First-principles data

Calculations on Ti3AlN2 MAX phase with HSEsol yield a computed band gap of 0.00 eV.
With PET-OMat-S (machine-learned potential), we obtain for Cu2ZnSiS2Se2 (space group #1) a formation energy of -0.47 eV per atom.
With HSE12s+SOC, we obtain for YAuPb (space group P63/mmc) (remark: without LO-TO splitting) a highest zone-center phonon frequency of 176 cm⁻¹.
With PBEsol, we obtain for Pt4SiGe3 (space group R3m) (on the lattice of Sn4SiGe3) (remark: doubtful: a control may not isolate what it is meant to, or may not be quite as described) a density of states within about 0.2 eV of the Fermi level of 0.303 states/eV per atom.
Calculations on AgAuN2O6 (space group #3) with PBEsol (remark: doubtful) yield a hole mass (harmonic mean over directions) of 1.753 m_e.
With r2SCAN, we obtain for Ag3InGa2Se6 (space group #82) a volume of 25.9 Å³ per atom.
Calculations on Y3Cu3AlIn2 (space group #40) with PBEsol yield a density of states within about 0.4 eV of the Fermi level of 0.532 states/eV per atom and an energy relative to the Amm2 order with 67% unlike pairs of 4.531 meV/atom.
Calculations on Ta2NbWSe8 (space group #25) (biaxial ε∥ = +1.5%, (010) plane) with rev-vdW-DF2 yield a volume of 22.3 Å³ per atom.
With rigid-ion Morse (force field), we obtain for post-perovskite ferric oxide (-2.4% (001) biaxial strain, out-of-plane dimension fixed) an energy relative to the unstrained cell of 20.62 meV/atom and a mean in-plane stress, positive in tension of -16.23 GPa.
Calculations on SbFeO3 (space group #161) with HSE06 (remark: not the ground state) yield a net magnetic moment of 1.00 μB per atom.
With AK13, we obtain for BaNiO2 (space group Cmcm) (+2.4% biaxial strain in the (100) plane) a computed band gap of 1.10 eV.
Calculations on GaInS2 (space group #166) with PBEsol yield an elastic constant C44 of 16.76 GPa, a Poisson's ratio (Hill average) of 0.350, a longitudinal speed of sound in a polycrystal of 4.114 km/s, a transverse speed of sound in a polycrystal of 1.976 km/s and an elastic Debye temperature of 242.7 K.
Calculations on AuZn (space group #11) with r2SCAN yield a formation energy of -0.21 eV per atom. As measured, AuZn (Pm-3m) has a formation enthalpy of -46.1 kJ/mol, or -0.239 eV/atom (298 K).
With vdW-DF-cx, we obtain for AgCu (space group #166) (uniaxial strain ∥ [0001]: +1.5%) a density of states within about 0.2 eV of the Fermi level of 0.284 states/eV per atom, a mean Fermi velocity of 12.29 10⁵ m/s, an energy relative to the unstrained cell of 1.771 meV/atom and a uniaxial stress, positive in tension of 2.666 GPa.
Calculations on Ti2Nb2WRu3 (space group #107) with LDA (remark: doubtful: it includes the strain energy of another functional's geometry) yield an energy relative to the P4mm order with 17% unlike pairs of -16.81 meV/atom.
Calculations on SrZrTeO6 (space group #149) (at p = 9 GPa) with r2SCAN yield a median energy of the optical transitions of 10.11 eV.
With r²SCAN+rVV10, we obtain for PtSnMoS6 (space group #156) a formation energy of -0.56 eV per atom.
Calculations on Al2Ga2S5Se (space group #5) (+1.5% (001) biaxial strain, out-of-plane dimension fixed) with PBEsol yield a mean electron effective mass of 0.11 electron masses.
With PBEsol, we obtain for RhPdAs (space group #189) (uniaxial strain ∥ [0001]: -1%) a density of states within about 0.2 eV of the Fermi level of 0.281 states/eV per atom, an energy relative to the unstrained cell of 0.550 meV/atom and a uniaxial stress, positive in tension of -1.068 GPa.
Calculations on Cu4Si (space group #87) (uniaxial strain ∥ [110]: -1%) with rVV10 yield a density of states within about 0.2 eV of the Fermi level of 0.260 states/eV per atom.
With SCAN, we obtain for Sn3Cd3SSe5 (space group #156) (using the Pb3Cd3SSe5 cell parameters) a computed smallest direct gap of 1.126 eV.
Calculations on C6Br4S4 (space group #14) with LDA yield a mean electron effective mass of 2.17 electron masses.
With MACE-MPA-0 (machine-learned potential), we obtain for KLaSn2O6 (space group #123) (uniaxial strain ∥ [100]: +2.4%) a volume of 14.0 Å³ per atom.
With r²SCAN+rVV10, we obtain for Sn3Se2Te (space group #164) (input structure in space group P3m1) a density of 6.242 g/cm³, a mean distance to the nearest neighbour of 3.031 Å, a lattice constant a of 4.325 Å, a lattice constant c of 10.54 Å and a shortest distance from Sn to another atom of 3.009 Å.
With AM05, we obtain for Mn2CoPb3 (space group #65) (using the Mn2CoSn3 cell parameters) a net magnetic moment of 0.84 μB per atom.
Calculations on MoVSi (space group #62) with r2SCAN yield a density of 7.063 g/cm³, a mean distance to the nearest neighbour of 2.433 Å, a lattice constant a of 6.458 Å, a lattice constant b of 3.263 Å, a lattice constant c of 7.808 Å and a mean distance from the V site to its 4 nearest neighbours of 2.441 Å.
With PBE, we obtain for Ni2AgSn2 (space group #141) a lattice constant a of 4.649 Å and a lattice constant c of 17.25 Å.
With PET-OMAD-S+D3(BJ) (machine-learned potential), we obtain for Sr6N2BiP (space group Fm-3m) a volume of 25.2 Å³ per atom.
Calculations on Au2Ga (space group #194) with SevenNet-l3i5 (machine-learned potential) (remark: doubtful: it relaxed to a cell whose proportions differ from the given one's by over 8%) yield a volume of 17.9 Å³ per atom. As measured, Au2Ga (Cmc21) has a volume of 16.81 Å³/atom (diffraction).
Calculations on PdCuAu6 (space group #139) with WC yield a density of states within about 0.2 eV of the Fermi level of 0.341 states/eV per atom.
Calculations on VSn4 (space group #121) (uniaxial strain ∥ [100]: -1%) with r2SCAN (remark: doubtful) yield a largest spin moment on one atom of 1.937 μB.
With PBEsol, we obtain for ZrFeRh4 (space group F-43m) a density of states within about 0.2 eV of the Fermi level of 1.175 states/eV per atom, a spin polarisation near the Fermi level of -43.54 % and a largest spin moment on one atom of 3.176 μB.